Simulation summary

## YGa8V7O24 [P-3m1, trigonal]
r2SCAN+U results
volume: 11 Å³ per atom

## HfGeO4 [I4_1/amd, tetragonal]
HSE results
volume: 12 Å³ per atom
measured: HfGeO4 (I41/a): volume = 10.34 Å³/atom (diffraction)

## (112)-oriented Ta4GaB surface [P4/mcc, tetragonal]
r²SCAN results
γ_surf: 3.0 J/m²

## Ni8Zn [P-31m], elements: metals
r2SCAN+rVV10 results
minimum anti-site pair energy: -0.13 eV

## PdP2 [C2/c, monoclinic]
derived from HSE06, and from the study of doping limits (r2SCAN, against HSE06's band edges) results
energy span from the hole-doping limit to the electron-doping limit: 3.20 eV

## Sr4Ca11VO16 [I4/mmm, tetragonal]
r2SCAN0 results
calculated band-gap energy: 4.4 eV

## Ti2V3C4 [C2/m], interstitial He
r²SCAN results
single-atom helium binding energy in the host: -2.86 eV
relaxation volume Ω_rel of an interstitial helium atom: 6.3 Å^3
change in the cell's net magnetic moment due to a single helium interstitial: 0.00 Bohr magnetons

## (30-31)-oriented ThCo3Si2 surface [P6/mmm, hexagonal]
r²SCAN results
vacuum work function: 3.8 eV

## LaPt4Ga6 [P-6m2, hexagonal]
r²SCAN results
density: 11.68 g/cm³
decomposition energy ΔEd (compound minus competing phases): 8 meV atom⁻¹
cohesive energy: 4.81 eV atom⁻¹
DOS(EF): 0.37 per eV per atom

## KBS2 [R-3c]
the study of doping limits (r2SCAN+rVV10, against HSE06's band edges) results
n-type pinning energy below the CBM: 0.76 eV

## Cu3Ga [P6_3/mmc, hexagonal]
r²SCAN results
K0: 150 GPa

## TiVGaN [P6_3mc, hexagonal]
r²SCAN results
shear elastic modulus: 124 GPa
elastic modulus: 298 GPa

## (111)-oriented Lu2Ni21B6 surface [Fm-3m, cubic], treated as non-magnetic
RPBE results
γ_surf: 1.8 J/m²

## NbRe [Cmmm, orthorhombic]
r²SCAN results
volume: 16 Å³ per atom

## CdGe2O5 [P-1, triclinic]
HSE results
calculated Eg^dir: 3.71 eV
calculated E_gap with SO coupling: 3.56 eV

## (112)-oriented KSbTeO6 surface [Imma, orthorhombic]
r²SCAN results
remark: may be polar
γ_surf: 1.2 J/m²

## ZrFeP [Pnma, orthorhombic]
GGA-PBEsol results
volume: 14 Å³ per atom

## Fe3ZnC [R-3m, rhombohedral]
r²SCAN results
net magnetization: 0.0 μ_B/atom

## Cs2NbF6 [P-3m1]
r²SCAN results
K0: 26 GPa

## (331)-oriented Co3Al surface [Fm-3m, cubic]
r²SCAN results
γ_surf: 2.4 J/m²

## (101)-oriented Pt5Zn6 surface [Immm, orthorhombic]
r²SCAN results
γ_surf: 1.4 J/m²

## Li5Hg2Sn [I4/mmm]
r2SCAN+rVV10 results
formation energy: -0.4 eV atom⁻¹

## Bi3InSi6O18 [P3, trigonal]
DD-RSH-CAM with spin-orbit coupling results
calculated energy by which the lowest direct gap exceeds the band gap with the DD-RSH-CAM functional: 0.02 eV

## Ti4NiAg [P4/mmm, tetragonal]
r2SCAN+rVV10 results
remark: the magnetic order is undecided
maximum magnetic moment on an individual atom: 0.27 Bohr magnetons
volume magnetization μ0M: 0.00 T
abs((N_↑ − N_↓)/(N_↑ + N_↓)) at EF: 0.00 %
energy of the lowest non-ferromagnetic order relative to the ferromagnetic state: -2 meV per magnetic atom

## spinel LiTi2O4 [Fd-3m, cubic]
r²SCAN results
remark: the magnetic order is undecided
net magnetization: 0.1 μ_B/atom

## (10-1)-oriented BaPd2Se4 surface [P2_1/m, monoclinic]
r²SCAN results
γ_surf: 0.6 J/m²

## CaLaFeWO6 [P1], (011) surface
r2SCAN+U+rVV10 results
remark: may be polar
γ_surf: 1.3 J/m²

## Ba2Lu2O5 [Pbam, orthorhombic]
r²SCAN results
electron DOS mass: 0.94 m_0
valence-band DOS effective mass: 6.08 m_0
smallest splitting between the lowest and next conduction bands near the conduction band minimum: 0.21 eV
minimum directional electron effective mass: 0.67 m_0
effective electron mass mn* in the direction of largest mass: 1.25 m_0
energy of the lowest opposite-spin conduction state above the conduction band minimum: 0.00 eV

## PbMgI4 [P2/m, monoclinic]
a hybrid's calculation of manganese's light (HSE06 ΔSCF on r2SCAN+U's structure, scaled to measurement) results
Mn²⁺ photoluminescence (PL) energy: 1.86 eV

## Sc2AgAl [P4/mmm], neutral Sc vacancy, Sc-rich
r²SCAN results
formation energy: 2.0 eV

## (11-20)-oriented HgInPSe surface [R3m, rhombohedral]
r2SCAN+rVV10 results
electron affinity Eea calculated with a semilocal XC functional: 5.03 eV
IE (semilocal DFT): 5.33 eV

## TmTa2Fe9 [R-3m]
r²SCAN results
volume: 14 Å³ per atom